We ran DFT-PBEsol on a neutral silicon-on-titanium antisite (Si_Ti) in monoclinic TiSiN2O (space group Cc, No. 9) (40-atom cell) and found that its mean radial shift ⟨Δr⟩ of the defect's first neighbours (negative if inward) is -0.149 Å and its maximum host-atom displacement is 0.202 Å.
In experiments on AgInTe2 (I-42d), the volume is 33.02 Å³/atom (diffraction). We ran PET-OMat-S (machine-learned potential) on AgInTe2 (space group I-42d) and found that its V/N is 35.1 A^3/atom.
We ran DFT-r2SCAN on a neutral missing titanium atom (Va_Ti) in trigonal HfTiVN3 (space group P3m1, No. 156) (24-atom cell) and found that its mean radial shift ⟨Δr⟩ of the defect's first neighbours (negative if inward) is 0.065 Å and its maximum host-atom displacement is 0.194 Å.
When a cobalt-for-iron substitution (Co_Fe) in epsilon-iron monosilicide (12.5% Co) is calculated with DFT-r2SCAN (remark: doubtful: the moment doesn't fit the electron count, so bands are partly filled on this k-mesh), the total spin moment per cell is 7.163 μB and the largest local spin magnetic moment μ_spin is 1.335 μB.
We ran rVV10 on orthorhombic AlInGa4N6 (space group Cmm2, No. 35) and found that its crystal density is 6.004 g/cm^3, its ⟨d_NN⟩ is 1.961 Å, its unit cell dimension c is 5.241 Å and its mean nearest-neighbour (NN) distance of indium for a coordination number of 3 is 2.115 Å.
We ran DFT-r2SCAN on the (10-10) surface of 6H-zinc sulfide (space group P63mc, No. 186) (4.4 Å film) and found that its ⟨d_NN⟩ is 2.179 Å, its slab thickness between the outermost nuclei is 3.876 Å and its shortest interatomic distance is 2.066 Å.
As measured, PbTe (Fm-3m) has an ionisation energy of 4.9 eV (photoemission threshold). We ran DFT-PBEsol on the (010) surface of hexagonal lead telluride (PbTe) (space group P63/mmc, No. 194) (15.5 Å film) and found that its ionization energy is 4.55 eV.
When trigonal WMo3S3Se5 (space group P3m1, No. 156) is calculated with GFN1-xTB (tight binding) (remark: doubtful: it relaxed to a cell whose proportions differ from the given one's by over 8%), the theoretical energy gap between occupied and unoccupied states is 0.051 eV.
We ran DFT-r2SCAN on a nanosheet of triclinic manganese disulfide (MnS2) (space group P-1, No. 2) (2 layers) and found that its conduction band minimum below the vacuum level is 5.31 eV.
We ran DFT (LDA) on Fe2CoNi (space group P4/mmm) and found that its density of states within about 0.2 eV of the Fermi energy is 1.281 states/eV per atom, its mean Fermi velocity ⟨v_F⟩ is 2.232 10⁵ m/s, its degree of spin polarisation around E_F is -75.28 % and its largest local spin magnetic moment μ_spin is 2.581 μB.
When orthorhombic Mg6SiSn2 (space group Immm, No. 71) is calculated with MACE-MPA-0+D3(BJ) (machine-learned potential), the ΔE_f is -0.16 eV/atom.
We ran DFT (LDA) on In substituting for Si (next to 1 Ge and 3 Sn) in Si2GeSn (space group P3m1) (12.5% In) and found that its density of states within about 0.4 eV of the Fermi energy is 0.161 states/eV per atom.